When Ag3 P1 S4 (space group #215) is calculated with r2SCAN, the calculated direct gap Eg,dir is 1.143 eV. As measured, Ag3 P1 S4 (Pmn21) has an optical gap of 2.43 eV (at room temperature, by diffuse reflectance).